DFT results

compound & space group & experiment & method & calculated lowest direct bandgap [eV] \\
\hline
I6 K2 Pt1 & P4/mnc & band gap 1.36 eV (powder) & HSE06 hybrid DFT & 1.49 \\